When tetragonal Hf1 Pb2 Se4 in I4/mmm, No. 139 is calculated with MACE-MPA-0 (machine-learned potential), the volume per atom is 29.1 Å^3/atom. We ran DFT-r2SCAN on MgPb2Sn2S5 in R3m and found that its E_f is -0.73 eV/atom. When tetragonal Nb1 Ta3 W2 Zn2 in I4mm, No. 107 is calculated with DFT-r2SCAN, the volume per atom is 16.4 Å^3/atom. We ran SevenNet-l3i5 (machine-learned potential) on monoclinic Br4 In1 Na1 Rb2 in P2/m, No. 10 (remark: without LO-TO splitting) and found that its maximum zone-center phonon frequency (no LO-TO splitting) is 105 cm^-1. When tetragonal Au1 Cd1 Cs2 I1 in P4/nmm, No. 129 (at p = 8 GPa) is calculated with DFT-r2SCAN, the volume per atom is 31.3 Å^3/atom. We ran DFT (LDA) on cubic tantalum (Ta) in Im-3m, No. 229 and found that its volume per atom is 17.1 Å^3/atom. Experiment gives Ta (Im-3m) a volume of 18.06 Å³/atom (diffraction). We ran r2SCAN+D3(BJ) on TiZrS4 in Cm and found that its volume per atom is 21.3 Å^3/atom. When rhombohedral Al3 Ni1 W2 in R-3m, No. 166 (-3% [0001] uniaxial strain) is calculated with CHGNet 0.3.0 (machine-learned potential), the volume per atom is 14.0 Å^3/atom. When triclinic Br3 Cl1 S4 Ti2 in P1, No. 1 is calculated with DD-r2SCANH, the theoretical minimum direct energy gap is 2.292 eV. When beta-PbO2 in P42/mnm (+0.75% uniaxial strain along [100]) is calculated with DFT-PBEsol, the strain energy is 0.132 meV atom⁻¹ and the uniaxial stress (tension positive) is 0.413 GPa. We ran AM05 on tetragonal Ga1 Mg5 Sn1 in P4/mmm, No. 123 and found that its density of states within about 0.2 eV of the Fermi energy is 0.304 states/eV per atom. We ran DFT-HSE06 on B2 CoFe (biaxially strained by +2.4% in the (110) plane) and found that its density of states within about 0.2 eV of the Fermi energy is 0.121 states/eV per atom, its spin polarization P close to the Fermi level is 86.90 %, its maximum local spin moment is 3.360 Bohr magnetons, its strain energy is 15.03 meV atom⁻¹ and its ⟨σ∥⟩ (tension positive) is 8.338 GPa. In the lab, unstrained Fe0.5Co0.5 (B2, Pm-3m) shows an ordered moment of 3 μB (for Fe, ordered alloy, approximate value, polarised neutron diffraction). We ran DFT-HSE06 on rhombohedral Br6 Ni1 Ra1 in R-3m, No. 166 and found that its Voigt–Reuss–Hill shear modulus is 5.39 GPa, its Hill-averaged Young's modulus is 14.16 GPa, its elastic stiffness constant C11 is 12.73 GPa, its elastic stiffness constant C12 is 7.11 GPa, its elastic stiffness constant C13 is 10.82 GPa and its elastic stiffness constant C33 is 55.66 GPa. When orthorhombic Ga2 In1 Zn1 in Pmmm, No. 47 is calculated with DFT-HSE06 (remark: doubtful: the k-mesh, or the interpolation on it, may be too coarse), the density of states within about 0.2 eV of the Fermi energy is 0.326 states/eV per atom and the mean carrier speed at the Fermi energy is 10.76 10⁵ m/s. We ran DFT-r2SCAN on rhombohedral Cd1 In1 P1 Se1 in R3m, No. 160 (-3% [0001] uniaxial strain) and found that its cell parameter a is 4.265 Å, its c is 20.43 Å, its crystallographic density Dx is 5.219 g cm⁻³, its mean distance to the closest neighbouring atom is 2.554 Å, its minimum first-shell distance around P is 2.516 Å and its largest P–ligand distance in the first coordination shell is 2.557 Å. When monoclinic Ca1 Fe1 O1 Te1 in P21/m, No. 11 is calculated with TASK, the magnetic moment per atom is 0.00 μ_B/atom.